Crystal	Symmetry	System	Functional	Remark	Result	expt.
Ti6GaPb	P-6m2	-	PBE	-	bulk modulus B 113 GPa	-
gallium(III) antimonide-I	-	-	PET-OMat-S (machine-learned potential)	-	Vickers hardness predicted by an empirical model 4.543 GPa; polycrystalline longitudinal sound velocity 4.024 km s⁻¹; polycrystalline shear wave velocity 2.383 km s⁻¹; Debye temperature from elastic constants 252.9 K	microindentation hardness 4.48 GPa, longitudinal speed of sound 4.3 km/s, transverse speed of sound 2.52 km/s, Debye temperature 266 K
Ag3Sb	Pmm2	+2% isotropic strain within the (100) plane	PW91	-	D(E) averaged from about 0.2 eV below to about 0.2 eV above EF 0.320 states/eV per atom	-
BiGaO3	R3c	-	PET-OMAD-S (machine-learned potential)	-	mean atomic volume 12.0 Å3/atom	-
ordered In0.5Al0.5YN2	P3m1	-	PET-OMat-S (machine-learned potential)	without LO-TO splitting	highest phonon wavenumber at q = 0 (without LO–TO splitting) 726 1/cm	-
In2TeO	R-3m	-	LAK	-	D(E) averaged from about 0.2 eV below to about 0.2 eV above EF 0.279 states/eV per atom; mean Fermi speed 5.167 10⁵ m/s	-
Ta2Se5	Cmmm	-	MS2	-	D(E) averaged from about 0.2 eV below to about 0.2 eV above EF 0.591 states/eV per atom	-
ordered InP0.4As0.4Sb0.2	R3m	-	HSE06	-	computed band gap Eg 0.00 eV	-
NiSn3P4	I-42m	under 4 GPa	WC	-	computed band gap Eg 0.00 eV	-
ordered HfSn0.5Si0.5O4	I-4m2	-	PBEsol	doubtful	hole effective mass mh* harmonically averaged over directions 3.811 mₑ	-
CaZrP2	R-3m	-	BLYP	-	D(E) averaged from about 0.2 eV below to about 0.2 eV above EF 0.137 states/eV per atom; Voigt–Reuss–Hill shear modulus 51.18 GPa; E_Hill 125.0 GPa; elastic stiffness coefficient c11 143.8 GPa; elastic stiffness coefficient c12 37.66 GPa; elastic stiffness coefficient c13 44.61 GPa	-
ScGe2SbTe5	P3m1	at 4 GPa	HSE06	doubtful: the step to a band edge, which was taken from another method's bands, may not hold here	computed band gap Eg 0.37 eV	-
In2Al2N3Sb	P3m1	under 2 GPa	r²SCAN+D3(BJ)	-	a-axis length 3.193 angstrom; cell parameter along the c axis 14.45 angstrom; calculated density 5.820 g/cm3; mean nearest-neighbour distance 2.064 angstrom; minimum first-shell coordination distance d_min of Al 1.867 angstrom; longest Al bond length in the first coordination shell 1.923 angstrom	-
hcp copper	-	+1.2% isotropic strain within the (11-20) plane	PBEsol	-	mean atomic volume 11.5 Å3/atom	unstrained Cu (Fm-3m): volume 11.81 Å³/atom (diffraction)
Nb2S5	Pmmn	-	PBEsol	doubtful	effective mass of electrons 0.58 mₑ	-
Al2B4N5P	P3m1	-	PBE+D3(BJ)	-	computed band gap Eg 0.00 eV	-